DFT results

crystal	space group	case	method	volume [Å³/atom]	experimental value
tetragonal Mg₆In₂N	P4/mmm, No. 123	-	DFT (r2SCAN)	18.9	-
tetragonal RbLiSn₂	I4₁/acd, No. 142	-	r²SCAN+rVV10	38.4	-
cubic Ba₂CaPoO₆	Fm3̄m, No. 225	NM calculation	r²SCANh	15.7	-
trigonal Ni₆Cd₂TlSn₂	P3̄m1, No. 164	-	DFT (r2SCAN)	16.3	-
orthorhombic YZrCu₂	Amm2, No. 38	-	DFT-PBEsol	18.7	-
trigonal MgAg₂	P3̄m1, No. 164	NM calculation	DFT (r2SCAN)	18.0	-
monoclinic Ba₃Te₂O₇	C2/c, No. 15	-	PBE0	18.1	-
triclinic Ni₁₆Pt₁₆Ge₆Si₂₄BAs	P1, No. 1	-	DFT (r2SCAN)	13.8	-
rhombohedral V₇(BO₃)₈	R3̄, No. 148	-	r²SCAN+U	9.2	-
tetragonal LiIn₂AsTeSe	P4̄m2, No. 115	-	r²SCAN+rVV10	28.7	-
rock-salt LaSb	Fm-3m	-	DFT (r2SCAN)	35.3	volume = 34.17 Å³/atom (diffraction)
rhombohedral Hf₅Pt₂Cu₃In₃Sn₂	R3m, No. 160	-	r²SCAN+rVV10	20.1	-
Ba2MgIn2Se6	C2/m	-	r²SCAN+rVV10	28.6	-
monoclinic CsSc₃O₂N₂	P2₁/m, No. 11	-	r²SCAN+rVV10	15.9	-
orthorhombic La₂Th₂CN₃	Pmmm, No. 47	-	DFT (r2SCAN)	18.4	-
orthorhombic TlAsO₂	Ama2, No. 40	-	DFT (r2SCAN)	21.2	-
CaFe2O4-type BaGd₂O₄	-	-	DFT (r2SCAN)	16.1	-
orthorhombic TiMoAl₂Si₂	Pmma, No. 51	-	DFT (r2SCAN)	14.6	-
trigonal CsLa₃Hf₄Sb₂Te₂O₂₄	P3̄, No. 147	-	DFT (r2SCAN)	15.5	-
hexagonal KAuTe	P6₃/mmc, No. 194	-	DFT (r2SCAN)	31.3	volume = 30.36 Å³/atom (diffraction)
rhombohedral GaIrO₃	R3̄, No. 148	-	DFT (r2SCAN)	10.4	-
monoclinic Se₈O₁₅	C2, No. 5	-	DFT (r2SCAN)	15.7	-
orthorhombic GaAl₃O₆	Imm2, No. 44	-	hybrid DFT (HSE06)	9.6	-
rhombohedral La₁₅AgCu₁₆O₄₈	R32, No. 155	-	r²SCAN+U	11.5	-